Calculated properties

Formula, Space group, Case, measured, Theory, Remark, Result
ZrO2, P42/nmc, "neutral Zr vacancy, 48-atom cell", "undoped ZrO2 (tetragonal, P42/nmc): band gap 5.8 eV", HSE06@PBE, -, calculated maximum gap around the Fermi energy 4.040 eV; calculated occupied-unoccupied gap 1.515 eV; cell spin magnetic moment 4 Bohr magnetons; largest atomic spin magnetic moment 0.381 Bohr magnetons
rhombohedral CdPtF₆, R3̄, "neutral Cd-on-Pt antisite defect, 32-atom cell", -, LDA, doubtful, calculated maximum gap around the Fermi energy 1.936 eV
1T-SnSSe, -, "P substituting for S, 1 in 9", "SnSSe (alloy, P-3m1): band gap 1.59 eV (nanostructure, diffuse reflectance)", RPBE+D3, -, calculated maximum gap around the Fermi energy 0.411 eV; calculated occupied-unoccupied gap 0.000 eV
tetragonal InGaAl₂N₄, P4̄2m, "neutral Al-on-In antisite defect, 32-atom cell", -, mBJ, -, calculated maximum gap around the Fermi energy 2.881 eV; calculated occupied-unoccupied gap 2.881 eV
ScBiSb₂Se₆, -, "Cd substituting for Sc in a sheet, 1 in 4", -, GGA-PBEsol, -, calculated maximum gap around the Fermi energy 0.801 eV; calculated occupied-unoccupied gap 0.000 eV
orthorhombic AlBN₂, Pmc2₁, -, -, PBE0, -, calculated maximum gap around the Fermi energy 6.227 eV; calculated occupied-unoccupied gap 6.227 eV
rhombohedral ordered Zn₀.₇₅Cd₀.₂₅Cl₂, R3̄m, "neutral Cd-on-Zn antisite defect, 24-atom cell", -, HSE06@PBE, -, calculated maximum gap around the Fermi energy 5.251 eV; calculated occupied-unoccupied gap 5.251 eV
spinel MgIn2O4, Fd-3m, "neutral H interstitial, 28-atom cell", -, HSE, -, calculated maximum gap around the Fermi energy 2.919 eV; calculated occupied-unoccupied gap 0.000 eV
wurtzite BeO, -, under +2.4% of biaxial strain in the (0001) plane, "unstrained BeO (wurtzite, P63mc): band gap 10.6 eV", MS2, -, calculated maximum gap around the Fermi energy 7.374 eV; calculated occupied-unoccupied gap 7.374 eV
trigonal ScCu₂InO₄, P3̄m1, "N substituting for O (site 2 of 2), 6.25% N", -, PBEsol+U, doubtful, calculated maximum gap around the Fermi energy 1.242 eV
trigonal GaAl₅P₆, P3m1, -, -, HSE03, -, calculated maximum gap around the Fermi energy 2.265 eV; calculated occupied-unoccupied gap 2.265 eV
2H-MoS₂, -, "P substituting for S, under +1.5% of biaxial strain in the (0001) plane, 1 in 16", -, PBE+D3(BJ), -, calculated maximum gap around the Fermi energy 0.296 eV; calculated occupied-unoccupied gap 0.000 eV